First-principles data

r²SCAN gives the neutral cobalt vacancy in Y2Co3Al9 (space group Cmcm) a total magnetic moment difference (cell with one vacancy minus perfect cell) of 0.00 μB.
r²SCAN predicts that YMg16Al12(411) (space group I-43m) has an E_surf of 0.83 J/m².
r²SCAN gives Nb2W3Mo4 (space group P-3m1) a magnetic moment per atom of 0.00 μB per atom.
r²SCAN predicts that the (001) surface of Ba2MoO4 (space group I4/mmm) has a r2SCAN energy change on adsorption of H2 without dissociation of -0.10 eV.
HSEsol gives Ag4Zn7In4SnTe16 (space group I-4) a theoretical band-gap energy of 0.32 eV.
r²SCAN predicts that AuGa (space group P2_1/m) has a calculated density of 12.47 g cm⁻³, an energy relative to the most stable decomposition products of 18 meV per atom, an atomisation energy per atom of 3.33 eV atom⁻¹ and a density of states at the Fermi energy of 0.24 per eV per atom.
r²SCAN gives the neutral calcium vacancy in Ca2Au3As (space group Fmmm) a total magnetic moment difference (cell with one vacancy minus perfect cell) of 0.00 μB.
r2SCAN+rVV10 gives Ca3MoO6 (space group R-3) an average electron effective mass of 2.40 m0.
r²SCAN gives MgCd4Te5 (space group I-4m2) a calculated density of 5.28 g cm⁻³, an energy relative to the most stable decomposition products of 1 meV per atom and an atomisation energy per atom of 2.40 eV atom⁻¹.
r²SCAN gives AcAlO3(211) (space group Pm-3m) a valence band maximum below the vacuum level of 6.16 eV.
r²SCAN predicts that ZrTi3N4 (space group Cmmm) has a magnetic moment per atom of 0.00 μB per atom.
r²SCAN predicts that La2Pt6Si (space group P-3m1) has a ΔE for the lowest-energy site swap of two unlike atoms of 1.06 eV.
r2SCAN+rVV10 gives RbAlMo2O8(0001) (space group P-3m1) (against: CdTe) an E_vac − E_VBM (semilocal DFT) of 6.43 eV and an EA (semi-local DFT) of 2.09 eV.
r²SCAN gives natisite-type Na2TiGeO5 a volume of 12.6 Å3/atom. When Na2TiGeO5 (P4/nmm) is measured, the volume is 13.74 Å³/atom (diffraction).
r²SCAN gives Fe5Ni2 (space group I4/mmm) a largest atomic magnetic moment of 3.00 μB, a magnetization of 2.28 T, a magnitude of the spin polarization at the Fermi level of 75 % and an E(lowest non-FM order) − E(FM) of 53 meV per magnetic atom.
r²SCAN predicts that tau-Ti3Ni20B6 has a shear modulus of 101 GPa and a Young's modulus of 266 GPa.